First-principles data

With r2SCAN meta-GGA, we obtain for the MnTiV₂(100) surface (Immm) (film thickness 5.8 Å) (remark: doubtful) a WF of 3.76 eV.

With DFT-LDA, we obtain for the Hf₃NZr₆(010) surface (Cmc2₁) (film thickness 8.4 Å) a WF of 3.74 eV.

With WC, we obtain for the Nb₈Ru(101) surface (I4/mmm) (film thickness 12.3 Å) a WF of 3.23 eV.

With HSE03+SOC, we obtain for the CoPtW₂(100) surface (I4/mmm) (film thickness 5.6 Å) a WF of 4.55 eV.

With r2SCAN+D3(BJ), we obtain for a sheet of Hf2SeTe3 (Pm) (3 layers) a WF of 4.89 eV.

With SOGGA, we obtain for a (100)-oriented slab of AgCu₂Mg (film thickness ca. 10 Å, Miller indices {110} in the underlying tetragonal lattice, Au substitution at the outermost Ag positions) a WF of 4.06 eV.

Calculations on the Au₂Co₃Ta₂(0001) surface (R-3m) (film thickness 13.3 Å) with PBEsol+SOC yield a WF of 5.05 eV.

With DFT (PBEsol), we obtain for a (010) film of Fe5Ni (about 15 Å thick ({110} on the underlying cubic axes), with Cr for the outermost Fe) (remark: doubtful) a WF of 4.03 eV.

With HSE06 hybrid DFT, we obtain for the (100) surface of IrPdZnSn (I-4m2) (10.3 Å film) (remark: doubtful) a WF of 4.45 eV.

With BEEF-vdW, we obtain for the MoNi₂Pt(100) surface (I-4m2) (film thickness 5.4 Å) a WF of 5.05 eV.

Calculations on the Ag₂LaY(110) surface (Fm-3m) (film thickness 7.8 Å) with r2SCAN+SOC yield a WF of 3.05 eV.

With HSE06 hybrid DFT, we obtain for the Nb₂Ru₅Ta(100) surface (Pbam) (film thickness 10.8 Å) a WF of 4.04 eV.

Calculations on the HfNSc(11-20) surface (P3m1) (film thickness 8.0 Å) with r2SCAN+SOC yield a WF of 3.26 eV.

Calculations on the NiSc₃Zn₂(100) surface (Cmmm) (film thickness 11.6 Å) with DFT (PBEsol) yield a WF of 3.64 eV.

With DFT (PBEsol), we obtain for the (11-20) surface of Ru5Co3 (P3m1) (5.3 Å film) a WF of 4.57 eV.

With r2SCAN meta-GGA, we obtain for the Fe₂P₂Sr(101) surface (I4/mmm) (film thickness 3.6 Å) (remark: doubtful) a WF of 4.31 eV.

With r2SCAN+SOC, we obtain for the AsPtSb(100) surface (P2₁/c) (film thickness 12.5 Å) a WF of 4.86 eV.

Calculations on a (110) film of ThSe (about 10 Å thick, with Hf for the outermost Th) with HSE06 hybrid DFT yield a WF of 3.06 eV.

Calculations on the Rh₃V₂(010) surface (Immm) (film thickness 7.1 Å) with r2SCAN meta-GGA yield a WF of 4.58 eV.

Calculations on the As₂BaIrRu(100) surface (I-4m2) (film thickness 4.1 Å) with r2SCAN+SOC yield a WF of 4.27 eV.

Calculations on the CoTa(010) surface (Cmcm) (film thickness 4.1 Å) with SOGGA yield a WF of 3.81 eV.

Calculations on the iron(11-20) surface (P6/mmm) (film thickness 9.5 Å) with DFT (PBEsol) (remark: doubtful) yield a WF of 4.91 eV. Experiment gives Fe (bcc, Im-3m) a work function of 4.68 eV (He I UPS).

Calculations on the GaIn₄Te₅(001) surface (Immm) (film thickness 10.8 Å) with DFT (PBEsol) yield a WF of 4.45 eV.

With HISS, we obtain for the Co₃NiPt₄(100) surface (I4/mmm) (film thickness 9.4 Å) a WF of 4.69 eV.